DFT results

- K<sub>2</sub>AgSb (space group Cmcm, orthorhombic), -2.25% uniaxial deformation along [100]: HSE06 hybrid DFT calculated E<sub>g</sub>^dir 1.942 eV, E(ε) − E(0) 2.169 meV atom⁻¹, uniaxial stress (+ tensile, − compressive) -0.880 GPa
- Sn<sub>3</sub>S<sub>2</sub>SeTe<sub>3</sub> (space group R3, rhombohedral): HSE06 hybrid DFT (remark: doubtful: it includes the strain energy of another functional's geometry) formation energy from the elements -0.1 eV per atom
- Ag2GaScSe4 (space group I-4, No. 82): PBE0 compression modulus 52 GPa
- SrCaPb<sub>2</sub>TeS<sub>3</sub> (space group Pm, monoclinic): HSE06 hybrid DFT mean S–neighbor distance (6 nearest neighbors) 3.034 Å
- CdZn<sub>2</sub>STe<sub>2</sub> (space group I-4m2, tetragonal), +1.5% uniaxial deformation along [001]: HSE06 hybrid DFT (remark: without LO-TO splitting) ω<sub>max</sub>(Γ) 257 1/cm
- Hf<sub>2</sub>Ta<sub>2</sub>C<sub>3</sub>N (space group Pmmm, orthorhombic): MS-PBEl formation energy from the elements -0.9 eV per atom
- V<sub>2</sub>Os (space group P-3m1, trigonal): HSE06 hybrid DFT lowest Γ-point phonon frequency excluding acoustic modes (imaginary reported as negative) 172.8 1/cm
- cubic CaZrF<sub>6</sub>: AM05 calculated E<sub>g</sub>^dir 6.971 eV
- YCo2BGe (space group I4mm): DFT (PBEsol) density of states within about 0.2 eV of the Fermi energy 0.470 states/eV per atom, G<sub>VRH</sub> 98.86 GPa, Young's modulus (Voigt–Reuss–Hill average) 241.6 GPa, elastic stiffness c11 294.1 GPa, elastic stiffness c12 112.9 GPa, elastic stiffness c13 99.99 GPa
- Mg<sub>3</sub>Hf<sub>2</sub>TiZr<sub>3</sub>Pd<sub>3</sub> (space group Cmm2, orthorhombic): DFT (PBEsol) (remark: doubtful: it relaxed to a cell whose proportions differ from the given one's by over 8%) mean atomic volume 19 Å³/atom
- famatinite Cu3SbS4 (space group I-42m): HSE06 hybrid DFT (remark: doubtful) calculated E<sub>g</sub>^dir 0.434 eV; vs observed: band gap = 0.74 eV (famatinite, 298 K)
- LiZrRhGe (space group F-43m, cubic): DFT (PBEsol) static dielectric constant κ 28
- TlNaCdSnS<sub>4</sub> (space group I-4, tetragonal): HSE06 hybrid DFT calculated VBM–CBM gap 3.0 eV
- BaCuPF (space group P4/nmm, tetragonal), constrained to the BaMnPF lattice: MACE-MPA-0 (machine-learned potential) (remark: doubtful: it relaxed to a cell whose proportions differ from the given one's by over 8%; without LO-TO splitting) ω<sub>max</sub>(Γ) 301 1/cm
- RbMg<sub>4</sub>Sb<sub>3</sub> (space group P4/mmm, tetragonal): DFT-LDA hole effective mass m<sub>h</sub>* harmonically averaged over directions 0.559 m_0
- HgGaAlS<sub>3</sub>Se (space group P1, triclinic): DFT-LDA mean atomic volume 22 Å³/atom
- ScGa<sub>2</sub>AlN<sub>4</sub> (space group Pmm2, orthorhombic), +2% uniaxial deformation along [100]: N12 calculated VBM–CBM gap 2.7 eV
- SnPbTi<sub>2</sub>O<sub>6</sub> (space group I4mm, tetragonal): r2SCAN meta-GGA (remark: doubtful: two programs disagree under PBEsol) static dielectric constant κ 38
- BAl4As4Sb (space group I-4m2), +3% shear strain between [100] and [001]: r2SCAN meta-GGA E(ε) − E(0) 3.409 meV atom⁻¹, shear component of the stress tensor 1.640 GPa
- Fr5CuO2Se (space group P4/mmm): DFT (PBEsol) compression modulus 21 GPa
- SrCaAu<sub>2</sub>Ga<sub>2</sub> (space group P-3m1, trigonal), -0.75% uniaxial deformation along [1-100]: SevenNet-0 (machine-learned potential) lowest Γ-point phonon frequency excluding acoustic modes (imaginary reported as negative) 41.61 1/cm
- BiPS<sub>2</sub>I<sub>2</sub> (space group Pm, monoclinic): PBEsol+D3 calculated E<sub>g</sub>^dir 1.285 eV
- CaCo<sub>2</sub>SiGe (space group Fmm2, orthorhombic): SCAN+rVV10 calculated VBM–CBM gap 0.0 eV
- InAlB<sub>2</sub>N<sub>4</sub> (space group Pm, monoclinic): PET-MAD-S 1.6 (machine-learned potential) (remark: without LO-TO splitting) ω<sub>max</sub>(Γ) 1107 1/cm
- wurtzite ZnTe (space group P63mc), -1.2% biaxial strain in the (10-10) plane: vdW-DF3-opt1 mean atomic volume 28 Å³/atom; vs observed: unstrained ZnTe (P63mc): volume = 27.59 Å³/atom (diffraction)
- CoNiAl2 (space group P4/mmm), on the lattice of CoNiZn2: r2SCAN meta-GGA density of states within about 0.2 eV of the Fermi energy 0.248 states/eV per atom, average Fermi velocity 8.028 10⁵ m/s, spin polarization P close to the Fermi level 33.76 %, highest spin magnetic moment among all atomic sites 0.961 μ_B
- VTaNbC<sub>3</sub> (space group P-3m1, trigonal): PET-OMat-S (machine-learned potential) (remark: without LO-TO splitting) ω<sub>max</sub>(Γ) 668 1/cm
- Na<sub>2</sub>Li<sub>2</sub>Ca<sub>4</sub>SbAsP<sub>2</sub> (space group Pm, monoclinic): PET-MAD-S 1.6 (machine-learned potential) transverse wave speed c<sub>T</sub> in a polycrystalline solid 2.873 km s⁻¹, Debye temperature from elastic constants 319.4 K
- CaPbHf<sub>2</sub>O<sub>6</sub> (space group Imm2, orthorhombic): r2SCAN meta-GGA hole effective mass m<sub>h</sub>* harmonically averaged over directions 1.776 m_0
- GaAl<sub>2</sub>As<sub>2</sub>Sb (space group I-4m2, tetragonal), P = 3 GPa: r2SCAN meta-GGA cell parameter a 4.077 Å, unit cell dimension c 17.30 Å, density 4.566 g/cm3, average nearest-neighbor distance 2.473 Å, minimum first-shell coordination distance d<sub>min</sub> of As 2.448 Å, maximum distance from As to its first-shell neighbors 2.455 Å
- Ba2Cu (space group P-3m1): DFT (PBEsol) formation energy from the elements 0.1 eV per atom
- Hg4SSeTe3Zn (space group Cm, No. 8): DFT (PBEsol) mean atomic volume 30 Å³/atom